DFT results

Task: estimate the rVV10 result for PbMgSe2 [P-6m2] (remark: doubtful).
Answer: electronic density of states near the Fermi level (within about 0.2 eV) 0.289 states/eV per atom

Task: estimate the TPSS result for ZrVWC2 [R3m] (+1.2% biaxial strain in the (0001) plane).
Answer: theoretical energy band gap 0.00 eV

Task: estimate the PBE+D3(BJ) result for trigonal GaAlAsSb [P3m1, trigonal] (remark: doubtful: the gap is so narrow that the bands may be inverted).
Answer: electron effective mass m* 0.12 m0

Q: What does EAM (force field) give for orthorhombic Co-Cu compound CoCu3 [Cmmm, orthorhombic] (remark: without LO-TO splitting)?
A: The highest-frequency Γ mode without LO–TO splitting is 267 cm^-1.

Q: What does PBE give for tetragonal Ca2RuSnO6 (calcium ruthenium tin oxide) [I4/m, tetragonal] (remark: not the ground state)?
A: The V/N is 12.5 Å^3/atom.

Q: What does rev-vdW-DF2 give for rhombohedral GeSi2C2 [R3m, rhombohedral] (at 3 GPa)?
A: The lattice parameter a is 2.887 angstrom, the lattice parameter c is 52.00 angstrom, the density is 4.056 g/cc, the average nearest-neighbour interatomic distance is 1.902 angstrom, the distance from silicon to the closest atom in its first coordination shell is 1.807 angstrom and the longest Si–neighbour distance in the first coordination sphere is 1.958 angstrom.

As measured, Ge3N4 (phase not stated) has a formation enthalpy of -68.2 kJ/mol (298 K).
Task: estimate the PET-OMat-S (machine-learned potential) result for cubic Ge3N4 (trigermanium tetranitride) [I-43d, cubic].
Answer: formation enthalpy -0.04 eV per atom

Task: estimate the MACE-MPA-0 (machine-learned potential) result for WGeC2 [P3m1].
Answer: V/N 12.3 Å^3/atom

Q: What does rSCAN give for orthorhombic Ti-Ta compound TiTa [Cmmm, orthorhombic] (+2.4% uniaxial strain along [100])?
A: The electronic density of states near the Fermi level (within about 0.2 eV) is 1.726 states/eV per atom and the Fermi-surface average of v_F is 3.505 10⁵ m/s.

Task: estimate the PBEsol result for tetragonal Ta-Nb-Co compound TaNbCo6 [P4/mmm, tetragonal] (+4.5% uniaxial strain along [001], other dimensions held) (remark: doubtful).
Answer: strain-induced change in total energy 27.24 meV atom⁻¹

Q: What does PBEsol give for cubic aluminum monophosphide (+0.75% shear strain between [110] and [001]) (remark: doubtful)?
A: The electron effective mass m* is 0.32 m0.

Q: What does r²SCAN give for trigonal Hf2MoN3 (hafnium molybdenum nitride) [P-3m1, trigonal] (-1.2% biaxial strain in the (0001) plane)?
A: The lattice parameter a is 3.160 angstrom, the lattice parameter c is 7.622 angstrom, the density is 12.47 g/cc, the average nearest-neighbour interatomic distance is 2.203 angstrom, the distance from nitrogen to the closest atom in its first coordination shell is 2.183 angstrom and the longest N–neighbour distance in the first coordination sphere is 2.263 angstrom.

Task: estimate the vdW-DF-cx result for tetragonal Ni-Ag-Cu compound NiAg2Cu4 [I4mm, tetragonal] (at 8 GPa).
Answer: electronic density of states near the Fermi level (within about 0.2 eV) 0.332 states/eV per atom

Task: estimate the PBEsol result for tetragonal BaCaTi2O6 (barium calcium titanium oxide) [P4/mmm, tetragonal] (-2% uniaxial strain along [001]) (remark: doubtful).
Answer: harmonic average of the effective mass of holes over crystal directions 1.139 m0

Measurements on MgAg (Pm-3m) at ambient pressure find a volume of 16.85 Å³/atom (diffraction).
Task: estimate the SCAN result for beta′-MgAg (at 16 GPa).
Answer: V/N 15.1 Å^3/atom

Q: What does r²SCAN give for trigonal Ti3Nb3Al2C4 (titanium niobium aluminum carbide) [P-3m1, trigonal] (+2% biaxial strain in the (0001) plane)?
A: The V/N is 13.5 Å^3/atom.